DFT results

Ti (P6/mmm), (10-10) surface, 14.5 Å film by WC (remark: doubtful: it includes the strain energy of another functional's geometry) -> surface energy 2.54 J/m2; vs expt.: Ti (phase not stated): mean surface energy 1.7 J/m² (high temperature, printed temperature unit doubtful)
Li$_2$SiO$_3$(110) surface (Cmc2$_1$, orthorhombic), 9.3 Å thick by PBEsol+D3 (remark: doubtful: it includes the strain energy of another functional's geometry) -> surface energy 1.23 J/m2
Fe (Fm-3m), (111) surface, 5.9 Å film by DFT-PBEsol (remark: doubtful) -> surface energy 3.09 J/m2; vs expt.: Fe (Im-3m): mean surface energy 2.475 J/m² (extrapolated to 0 K, from the liquid's surface tension)
FeB-type TiSi(001) surface, 7.5 Å thick by DFT-PBEsol (remark: doubtful: it includes the strain energy of another functional's geometry) -> surface energy 2.69 J/m2
ZrWC (P3m1), (11-20) surface, 6.3 Å film by DFT-PBE -> surface energy 2.64 J/m2
HfNb$_2$O$_6$(001) surface (P4$_2$/mnm, tetragonal), 13.4 Å thick by DFT-PBEsol -> surface energy 1.10 J/m2
rock salt MnS(001) surface, 15.3 Å thick by SevenNet-l3i5 (machine-learned potential) (remark: not the ground state) -> surface energy 0.22 J/m2
hexagonal delafossite ScCuO$_2$(11$\bar{2}$0) surface, 4.9 Å thick by PET-OMAD-S (machine-learned potential) -> surface energy 1.20 J/m2
Al$_2$Fe$_4$NbTa(11$\bar{2}$0) surface (R$\bar{3}$m, rhombohedral), 10.4 Å thick by optB88-vdW (remark: doubtful: it includes the strain energy of another functional's geometry) -> surface energy 2.96 J/m2
ThGe2 (Cmmm), (100) surface, 8.0 Å film by r2SCAN+D3(BJ)-ATM (remark: doubtful: it includes the strain energy of another functional's geometry) -> surface energy 1.26 J/m2
SrB$_6$(110) surface (Pm$\bar{3}$m, cubic), 11.8 Å thick by SCAN (remark: doubtful: it includes the strain energy of another functional's geometry) -> surface energy 3.09 J/m2
ordered AlAs$_{0.5}$P$_{0.5}$(11$\bar{2}$0) surface (P3m1, trigonal), 5.9 Å thick by SevenNet-0+D3(BJ) (machine-learned potential) -> surface energy 0.89 J/m2